DFT results

orthorhombic PtGeS in #29, (100) facet, 11.7-Å-thick slab by HSE06 -> computed min. direct gap 0.648 eV
tetragonal HgAg2I4 in #121, (101) facet, 17.0-Å-thick slab by HSE06 -> CBM depth below vacuum 4.03 eV
MnFe2Ni3 in C2/m, (110) surface, 9.3 Å film by PBEsol (remark: doubtful: the cells may be in different spin or electronic states, so their differences needn't come from the stated change) -> E_surf 2.86 J m⁻²
rhombohedral GaPdSrBa in #160, (11-20) facet, 6.7-Å-thick slab by N12-SX -> average DOS within approximately ±0.2 eV of the Fermi level 0.594 states/eV per atom
tetragonal Mn2ZrB2 in #139, (100) facet, 6.7-Å-thick slab by PBEsol+DMFT -> max. long-lived d moment (PM state) 3.326 μ_B, largest instantaneous d-shell magnetic moment 3.523 μ_B
tetragonal Pt2GdSi2 in #129, (100) facet, 6.3-Å-thick slab by BEEF-vdW (remark: doubtful: it includes the strain energy of another functional's geometry) -> E_surf 1.36 J m⁻²
orthorhombic AlNi2La5 in #69, substitutional Cu impurity at the Ni site, on 1 of 8 sublattice sites by PBEsol -> substitutional energy 0.36 eV
Pd3Cu7 in C2/m by MACE-MPA-0 (machine-learned potential) (remark: without LO-TO splitting) -> top zone-centre optical mode 225 cm⁻¹
monoclinic HfY2CaP4 in #10, neutral Y monovacancy (site 2 of 2), supercell of 32 atoms by PBEsol -> average DOS within approximately ±0.4 eV of the Fermi level 0.376 states/eV per atom
tetragonal Al2AgTi in #119 by r²SCAN -> average DOS within approximately ±0.4 eV of the Fermi level 0.748 states/eV per atom
Sn4Ge11Si in P3m1, neutral Sn vacancy (site 2 of 4), 48-atom cell, from the pure elements by rSCAN (remark: doubtful: it includes the strain energy of another functional's geometry) -> formation energy -0.26 eV
TiCu5Ag3 in Imm2 by r²SCAN (remark: doubtful: the cell and its end members may not have kept one structure) -> mixing enthalpy with respect to I4/mmm TiCu8 and I4/mmm TiAg8 91.56 meV atom⁻¹
Hf2Zr2NbN5 in I4mm, (110) surface, 9.0 Å film by r²SCAN -> workfunction 2.17 eV
Y4SiAsS2 in P2/m, Ge substituting for Si, 1 in 4 by HSE06 -> substitutional energy -0.34 eV
CeCu2Si2 in I4/mmm, (100) surface, 6.0 Å film by PET-OMat-S (machine-learned potential) -> E_surf 1.48 J m⁻²
tetragonal Pb2Pd in #140, (100) facet, 10.3-Å-thick slab by PBEsol -> workfunction 3.97 eV
delafossite AlCuO2 in #166, substitutional H impurity at the O site, on 1 of 14 sublattice sites by r²SCAN+D3(BJ)-ATM -> substitutional energy 6.36 eV
monoclinic TaInOBr4 in #5 by rVV10 -> mean spacing of neighbouring layers 6.253 Å
Cd3Hg3S5Se in P1, Al substituting for Hg (site 1 of 3), 1 in 9 by PBEsol -> substitutional energy -1.62 eV
cubic CoPSe in #198, (001) facet, 11.0-Å-thick slab by r²SCAN -> ionization potential (IP) 5.19 eV
monoclinic YO2 in #12 by SevenNet-0 (machine-learned potential) -> cell volume per atom 13.2 Å3/atom [expt.: YO2 (P21/c): volume 17.16 Å³/atom (diffraction)]
ScMnGe in P4/nmm, (001) surface, 6.7 Å film by PBEsol+DMFT -> max. long-lived d moment (PM state) 2.245 μ_B, largest instantaneous d-shell magnetic moment 2.787 μ_B
trigonal Pd2LaSrAs2 in #164, (11-20) facet, 4.3-Å-thick slab by mTASK -> average DOS within approximately ±0.2 eV of the Fermi level 0.925 states/eV per atom
monoclinic HgCdMg2SeTe3 in #6 by r²SCAN -> E_f -0.76 eV/atom
cubic Rh3Ti in #221 by r²SCAN+SOC -> average DOS within approximately ±0.4 eV of the Fermi level 0.835 states/eV per atom
Co2AsTe2, substitutional Al impurity at the As site in a sheet, on 1 of 7 sublattice sites by HSE06 -> average DOS within approximately ±0.4 eV of the Fermi level 0.199 states/eV per atom
tetragonal NiCo2 in #139 by PBEsol -> computed energy gap 0.00 eV
CaRh2Si2 in I4/mmm by SevenNet-0 (machine-learned potential) -> E_f -0.98 eV/atom
tetragonal CuAgCo2 in #139, (100) facet, 3.6-Å-thick slab by PBEsol+DMFT -> max. long-lived d moment (PM state) 1.771 μ_B, largest instantaneous d-shell magnetic moment 1.911 μ_B
hexagonal CuCoSr2P2 in #187, (11-20) facet, 5.9-Å-thick slab by r²SCAN -> ionization potential (IP) 3.50 eV
Ti2In5 in P4/mbm, V substituting for In (site 2 of 2), 1 in 20 by r²SCAN -> average DOS within approximately ±0.4 eV of the Fermi level 0.635 states/eV per atom, spin polarization near the Fermi level 1.03 %, net spin magnetic moment per cell 2.874 μ_B, largest atomic spin magnetic moment 2.430 μ_B
AuZn5 in P21/m, (010) surface, 16.0 Å film by PBEsol -> workfunction 4.19 eV